{"formula": "Dion–Jacobson RbLaTa2O7", "case": "+3% biaxial strain in the (110) plane, other dimensions held", "xc": "r²SCAN", "E(ε) − E(0) [meV/atom]": 14.55, "average in-plane stress (tensile positive) [GPa]": 4.965}
{"formula": "CoFe", "sg": "Fd-3m", "xc": "r2SCAN+rVV10", "net spin moment [μB per atom]": 2.28, "experiment": "CoFe (CuZn type, Pm-3m): saturation moment per atom 2.35 μB (0 K, ordered state)"}
{"formula": "NaKCoF4", "sg": "I4mm, No. 107", "xc": "GGA-PBEsol", "cell volume per atom [Å³ per atom]": 14.1}
{"formula": "VHfCN", "sg": "P4/mmm, No. 123", "xc": "LDA (VWN)", "remark": "doubtful", "net spin moment [μB per atom]": 0.00}
{"formula": "TiSi2O6", "sg": "C222, No. 21", "case": "+1.5% shear strain between [001] and [100]", "xc": "GGA-PBE", "average distance from each atom to its closest neighbor [Å]": 1.658, "smallest first-neighbour distance of titanium [Å]": 1.814, "longest Ti–neighbour distance in the first coordination sphere [Å]": 1.818}
{"formula": "HfSi3C4", "sg": "P3m1, No. 156", "xc": "GGA-PBEsol", "electron effective mass m* [m0]": 0.42}
{"formula": "RuNi3Si8", "sg": "Cmmm, No. 65", "xc": "PET-OMat-S (machine-learned potential)", "remark": "without LO-TO splitting", "highest-frequency Γ mode without LO–TO splitting [cm⁻¹]": 402}
{"formula": "Sc2AlN3", "sg": "C2/m", "xc": "GGA-PBEsol", "mean bond length between the Al site and its 6 nearest neighbours [Å]": 2.124}
{"formula": "GeBiSb3Te7", "sg": "P3m1, No. 156", "xc": "HSEsol", "remark": "doubtful: the step to a band edge, which was taken from another method's bands, may not hold here", "computed smallest valence-to-conduction band gap at the same k-point [eV]": 0.378}
{"formula": "ScFe5", "sg": "P6/mmm", "case": "at 6 GPa", "xc": "GGA-PBE", "cell volume per atom [Å³ per atom]": 12.8}
{"formula": "rhombohedral KAsF6", "sg": "R-3", "case": "-3% uniaxial strain along [11-20]", "xc": "PET-MAD-S 1.6 (machine-learned potential)", "E(ε) − E(0) [meV/atom]": 1.410, "uniaxial stress (+ tensile, − compressive) [GPa]": -1.157}
{"formula": "NbMoCo6", "sg": "P-6m2, No. 187", "xc": "GGA-PBE", "net spin moment [μB per atom]": 0.28}
{"formula": "Pb5C3Ge2", "sg": "R3m, No. 160", "xc": "PET-OMat-S (machine-learned potential)", "single-crystal elastic constant C11 [GPa]": 71.88, "single-crystal elastic constant C12 [GPa]": 23.81, "single-crystal elastic constant C13 [GPa]": 15.15, "single-crystal elastic constant C33 [GPa]": 53.00, "single-crystal elastic constant C44 [GPa]": -7.94}
{"formula": "InGa2AlO6", "sg": "R3, No. 146", "case": "-2.25% uniaxial strain along [1-100], other dimensions held", "xc": "LDA", "computed smallest valence-to-conduction band gap at the same k-point [eV]": 3.290}
{"formula": "corundum-type In2O3", "case": "-1.5% uniaxial strain along [0001]", "xc": "GGA-PBEsol", "cell volume per atom [Å³ per atom]": 12.6, "experiment": "unstrained In2O3 (R-3c): volume 12.61 Å³/atom (diffraction)"}
{"formula": "PbAs2S4", "sg": "Pnma, No. 62", "case": "-1.5% uniaxial strain along [001]", "xc": "GGA-PBE", "computed bandgap [eV]": 0.76}
{"formula": "Ti", "sg": "Fm-3m, No. 225", "xc": "SCAN", "near-Fermi-level density of states (DOS, window half-width ≈ 0.2 eV) [states/eV per atom]": 1.583, "average electron speed at the Fermi level [10⁵ m/s]": 3.513, "VRH shear modulus G [GPa]": 42.58, "Hill-averaged Young's modulus [GPa]": 114.6, "single-crystal elastic constant C11 [GPa]": 149.3, "single-crystal elastic constant C12 [GPa]": 111.0, "experiment": "Ti (P63/mmc): shear modulus 44.8 GPa (polycrystal, 298 K), Young's modulus 120 GPa (polycrystal, 99.4 wt.% purity)"}
{"formula": "Ge2CO2", "case": "2D sheet, -1.5% biaxial strain in its plane", "xc": "GGA-PBEsol", "E(ε) − E(0) [meV/atom]": 5.505, "average in-plane stress σ2D (+ tensile, − compressive) [N/m]": -2.932}
{"formula": "Ru2CoNi", "sg": "P3m1", "xc": "GGA-PBEsol", "near-Fermi-level density of states (DOS, window half-width ≈ 0.2 eV) [states/eV per atom]": 1.175, "average electron speed at the Fermi level [10⁵ m/s]": 3.124, "spin polarisation of the electronic states near the Fermi level [%]": -22.06, "largest single-site spin moment (m_max) [μB]": 1.580}
{"formula": "Co2B", "sg": "I4/mcm, No. 140", "xc": "PET-OMat-S (machine-learned potential)", "cell volume per atom [Å³ per atom]": 8.7, "experiment": "volume 8.85 Å³/atom (diffraction)"}
{"formula": "ordered Bi2Se0.5Te2.5", "case": "2D sheet", "xc": "HSE06@PBE", "remark": "doubtful", "VBM depth below vacuum [eV]": 5.90}
{"formula": "Cd4ZnSe5", "sg": "I-4m2", "xc": "Stillinger-Weber (force field)", "cell volume per atom [Å³ per atom]": 26.6}
{"formula": "In6AlGaS8", "sg": "Amm2, No. 38", "case": "+2.4% biaxial strain in the (010) plane, other dimensions held", "xc": "MACE-MPA-0 (machine-learned potential)", "E(ε) − E(0) [meV/atom]": 5.938, "average in-plane stress (tensile positive) [GPa]": 1.393}
{"formula": "FeSi-type RuSi", "sg": "P2_13, No. 198", "case": "-1.5% biaxial strain in the (001) plane", "xc": "CHGNet 0.3.0 (machine-learned potential)", "cell volume per atom [Å³ per atom]": 13.2}